First-principles data

NbW₂MoSe₈ (P3m1, no. 156) was studied in r2SCAN+rVV10, where its cell volume per atom equals 21.0 A^3/atom.

Within DFT (PBEsol), TiMo4Ru (C2/m) is found to have a cell volume per atom of 15.0 A^3/atom.

Within hybrid DFT (HSE06), Ti₃Nb₂Cr₂ (C2/m, no. 12) is found to have a cell volume per atom of 15.5 A^3/atom.

ScAl₆BN₈ (P3m1, no. 156) was studied in DFT (PBEsol), where its cell volume per atom equals 10.4 A^3/atom.

LaOs₂Ge₂ (I4/mmm, no. 139) was studied in DFT (r2SCAN), where its cell volume per atom equals 18.9 A^3/atom.

CO₂ (Cmce, no. 64) (at a pressure of 2 GPa) was studied in rVV10, where its cell volume per atom equals 12.3 A^3/atom. In the lab, CO2 (Pa-3) at ambient pressure shows a volume of 14.82 Å³/atom (150 K, diffraction).

Within PET-MAD-S 1.6 (machine-learned potential), YRuIr (Imma, no. 74) is found to have a cell volume per atom of 17.8 A^3/atom.

Within DFT (LDA), NbWGe₂Si₂ (C2/m, no. 12) ((001) plane strained biaxially by -0.8%) is found to have a cell volume per atom of 14.3 A^3/atom.

MgSn₂Bi₂ (R3̄m, no. 166) was studied in DFT (PBEsol), where its cell volume per atom equals 29.3 A^3/atom.

Within PBEsol+U, MgCdZnSe₃ (P6₃mc, no. 186) is found to have a cell volume per atom of 25.4 A^3/atom.

Within DFT (r2SCAN), W₂Al₃C₅ (R3̄m, no. 166) is found to have a cell volume per atom of 10.0 A^3/atom.

Within DFT (PBEsol), Ag₄Co (Ibam, no. 72) is found to have a cell volume per atom of 15.8 A^3/atom.

Within SevenNet-0 (machine-learned potential), Pb₃ZnS₂Te₂ (P3m1, no. 156) is found to have a cell volume per atom of 36.5 A^3/atom.

ZrPdGe (P6₃mc, no. 186) was studied in OFR2, where its cell volume per atom equals 17.5 A^3/atom.

Within hybrid DFT (HSE06), Rb₂K₂AgAuP₂ (Pm, no. 6) is found to have a cell volume per atom of 30.2 A^3/atom.

Ir2Ni2Ge3Si (Pm) (-1.5% biaxial strain in the (010) plane) was studied in DFT (LDA), where its cell volume per atom equals 13.8 A^3/atom.

Sc₂FeGa₄Sn₂ (I4/mmm, no. 139) ((001) plane strained biaxially by -0.75%) was studied in DFT (PBEsol), where its cell volume per atom equals 18.3 A^3/atom.

Fe₃Zn (Fm3̄m, no. 225) was studied in SevenNet-l3i5 (machine-learned potential), where its cell volume per atom equals 11.9 A^3/atom.

La₄RhAu₂In (R3̄m, no. 166) was studied in DFT (PBEsol), where its cell volume per atom equals 25.5 A^3/atom.

NaHSe (P4mm, no. 99) was studied in rev-vdW-DF2, where its cell volume per atom equals 25.2 A^3/atom.

NbNiSi₃ (Cmmm, no. 65) was studied in DFT (PBEsol), where its cell volume per atom equals 14.1 A^3/atom.

Within PET-MAD-S 1.6 (machine-learned potential), Mg₄Pd₃Cu (Cmcm, no. 63) is found to have a cell volume per atom of 15.6 A^3/atom.

Within DFT (PBEsol), La₂Zr₂S₇ (Fd3̄m, no. 227) is found to have a cell volume per atom of 24.1 A^3/atom.

Within DFT (r2SCAN), TiAu₂In (P4/mmm, no. 123) is found to have a cell volume per atom of 18.4 A^3/atom. When TiAu2In (Fm-3m) is measured, the volume is 17.38 Å³/atom (diffraction).